First-principles data

Task: estimate the r²SCAN result for ordered Na0.75Li0.25Cl0.75Br0.25 in P4/mmm.
Answer: cell volume per atom 22.0 Å³ per atom

Task: estimate the HSE06 result for GaAlBAs3 in P3m1 (+3% biaxial strain parallel to (0001), zero out-of-plane strain).
Answer: calculated minimum direct band gap 0.756 eV

Q: What does PET-OMAD-S (machine-learned potential) give for InAl2NP2 in I-4m2?
A: The cell volume per atom is 17.7 Å³ per atom.

Task: estimate the HSEsol result for ordered GaTe0.25Se0.25S0.5 in Cm.
Answer: calculated band-gap energy 1.66 eV

Task: estimate the HSE06 result for NbMoB2 in Amm2.
Answer: calculated band-gap energy 0.00 eV

Q: What does HSE06 give for Al3As2Sb in Imm2?
A: The electron effective mass m* is 0.32 m0.

Q: What does LDA give for IrAg7 in Fm-3m?
A: The cell volume per atom is 15.6 Å³ per atom.

Q: What does r²SCAN give for lanthanum sulfofluoride in P-6m2?
A: The C33 is 153.7 GPa, the C44 is 33.83 GPa, the Hill-averaged Poisson ratio is 0.303, the isotropic aggregate VP is 5.337 km s⁻¹, the speed of sound (shear waves, polycrystal) is 2.838 km s⁻¹ and the θD from elastic constants is 348.8 K.

Task: estimate the HSE03 result for LaCuGa2 in R-3m.
Answer: calculated band-gap energy 0.00 eV

Task: estimate the MACE-MPA-0 (machine-learned potential) result for SrLaPd6Au4 in Immm.
Answer: bulk modulus B 104 GPa

Task: estimate the PBEsol result for CdZn4O5 in I4/mmm.
Answer: bulk modulus B 169 GPa

Task: estimate the r²SCAN result for ScMnPt2 in I4/mmm.
Answer: formation enthalpy -1.03 eV per atom

Task: estimate the r²SCAN result for Sr2Bi2O7 in Imma (under biaxial strain of -1% in the (010) plane).
Answer: cell volume per atom 15.0 Å³ per atom

Q: What does PBEsol give for LuInOS in Cmme?
A: The DOS near EF (about ±0.2 eV) is 0.288 states/eV per atom.

Task: estimate the HSE06 result for YAgAl in P-62m.
Answer: calculated band-gap energy 0.00 eV

Task: estimate the r2SCAN+SOC result for sodium yttrium oxide in P63/mmc (uniaxially strained by +2% along [11-20]).
Answer: cell volume per atom 14.2 Å³ per atom
Experiment gives unstrained NaYO2 (C2/c) a volume of 13.62 Å³/atom (diffraction).

Q: What does r²SCAN give for LaPdInGa2 in I-4m2 (remark: without LO-TO splitting)?
A: The top zone-centre optical mode is 225 cm⁻¹.

Task: estimate the PBEsol result for Sr2GaO4 in I4/mmm.
Answer: min. optical phonon freq. at Γ (imag. as negative) 107.1 cm⁻¹

Task: estimate the r²SCAN result for Zn2CdC3N6 in C2/m.
Answer: max. Γ phonon freq. (computed cell) 2059 cm⁻¹ and mixing enthalpy with respect to R-3m CdCN2 and R-3m ZnCN2 9.456 meV per atom

Task: estimate the PBEsol result for LaSc3S4 in Pm-3m (under biaxial strain of -0.75% in the (001) plane) (remark: without LO-TO splitting).
Answer: top zone-centre optical mode 399 cm⁻¹

Q: What does PBEsol give for ordered Mg0.25Zn0.75Se0.5Te0.5 in C2?
A: The total (electronic + ionic) dielectric constant is 10.2.

Q: What does PBEsol give for MgNi2O3 in C2/m (remark: doubtful)?
A: The electron effective mass m* is 1.47 m0.

Task: estimate the PBE0 result for ordered In0.5Ga0.5Sb0.75As0.25 in C2 (remark: doubtful: it includes the strain energy of another functional's geometry).
Answer: mixing enthalpy with respect to I-42d InGaAs2 and I-42d InGaSb2 13.49 meV per atom

Task: estimate the HSE06 result for dizinc stannate in I41/amd (at 9 GPa).
Answer: calculated minimum direct band gap 2.968 eV